First-principles data

WC gives ordered AlP$_{0.75}$As$_{0.25}$ (space group R3m) (-1% uniaxial deformation along [11$\bar{2}$0]) (remark: doubtful) an average electron effective mass of 0.32 m₀. PBEsol predicts that intermetallic CoCuAl (space group F$\bar{4}$3m) has a ΔE$_f$ of 0.23 eV/atom. LDA (VWN) gives VSe$_2$ (vanadium diselenide) (space group P$\bar{3}$m1) a theoretical band-gap energy of 0.00 eV. PBE gives SnGe$_7$Si$_4$ (space group Cm) a unit cell dimension a of 15.06 Å, a cell parameter along the b axis of 4.042 Å, a cell parameter along the c axis of 9.657 Å, a mass per unit volume of 4.343 g cm⁻³, an average distance from each atom to its closest neighbor of 2.439 Å and a β (conventional cell) of 105.9 deg. r²SCAN+rVV10 gives intermetallic AuCdPb$_8$ (space group C222) a total DOS at the Fermi energy of 0.347 states/eV per atom. r2SCAN predicts that intermetallic Nb$_3$Mo$_3$AgAl (space group Pmm2) has a largest Mo–ligand distance in the first coordination shell of 3.170 Å. PBE+D3 gives ordered Ge$_{1.5}$Si$_{1.5}$N$_4$ (space group Pm) ((010) biaxial strain, ε = -2%) a hole effective mass (harmonic mean over directions) of 1.083 m₀. PBEsol gives ordered W$_{0.5}$Mo$_{0.5}$N (space group P$\bar{3}$m1) a DOS within ~0.2 eV of E$_F$ of 0.453 states/eV per atom and a mean Fermi velocity ⟨v$_F$⟩ of 7.230 10⁵ m/s. SevenNet-l3i5 (machine-learned potential) predicts that NbN (niobium nitride) (space group I4$_1$md) has a bulk modulus B of 266 GPa. Experiment gives NbN (hexagonal epsilon-NbN, P63/mmc) a bulk modulus of 373.3 GPa (ceramic, 300 K, ultrasonic interferometry). SCAN gives ordered AlSb$_{0.5}$As$_{0.5}$ (space group P$\bar{4}$m2) a V/N of 25.9 Å3/atom. MACE-MPA-0 (machine-learned potential) gives NaLiNbO$_2$ (sodium lithium niobium oxide) (space group P3m1) (pressure: 10 GPa) a V/N of 11.5 Å3/atom. PBEsol gives Zr$_2$WVN$_4$ (zirconium tungsten vanadium nitride) (space group Cm) a V/N of 10.7 Å3/atom. PBE gives intermetallic NiCu$_3$Al (space group R3m) a net spin moment of 0.05 μ_B/atom. GFN1-xTB (tight binding) predicts that ordered Si$_{0.125}$Ge$_{0.875}$ (space group Amm2) (-1% uniaxial deformation along [010]) has a minimum optical phonon frequency ω$_{min}$ at the Γ point (imaginary modes negative) of 47.59 cm-1. PBE gives intermetallic CaMn$_2$Pb$_2$ (space group I4/mmm) (remark: not the ground state) a V/N of 25.4 Å3/atom. PBE gives ZrMoTeO8 (space group P3m1) a theoretical band-gap energy of 3.17 eV. TPSS predicts that intermetallic TiNbCo$_4$ (space group F$\bar{4}$3m) has a DOS within ~0.2 eV of E$_F$ of 1.393 states/eV per atom, a degree of spin polarisation around E$_F$ of -7.64 % and a largest local magnetic moment (spin contribution) of 0.348 μB. PBEsol predicts that a nanosheet of CdSnSSe (biaxial in-plane strain ε = +1.6%) has an average distance from each atom to its closest neighbor of 2.553 Å, a geometric thickness (center to center of the outermost atoms) of 2.681 Å, a shortest Cd–neighbor distance in the first coordination shell of 2.490 Å and a largest Cd–ligand distance in the first coordination shell of 2.593 Å. MACE-MPA-0 (machine-learned potential) predicts that intermetallic Co$_2$AgAu (space group P$\bar{6}$m2) (+2.25% uniaxial deformation along [1$\bar{1}$00]) has a V/N of 14.9 Å3/atom. PBE+U predicts that normal spinel cobalt gallate has a ΔE$_f$ of -2.02 eV/atom. PBE+rVV10L gives intermetallic MnFe (space group P4/mmm) (remark: doubtful) a V/N of 10.3 Å3/atom. PBEsol predicts that WTi$_3$O$_8$ (tungsten titanium oxide) (space group P2/m) (remark: doubtful) has a DOS within ~0.4 eV of E$_F$ of 0.401 states/eV per atom. LDA gives intermetallic Mn$_6$SnBi (space group P$\bar{6}$m2) ((11$\bar{2}$0) biaxial strain, ε = -1%) a net spin moment of 1.44 μ_B/atom. PBE predicts that intermetallic Sr$_4$Bi$_3$ (space group I$\bar{4}$3d) has a unit cell dimension a of 10.22 Å, a mass per unit volume of 6.079 g cm⁻³ and an average distance from each atom to its closest neighbor of 3.421 Å. Experimentally, Sr4Bi3 (I-43d) has a = 10.101 Å (single crystal, single-crystal X-ray diffraction).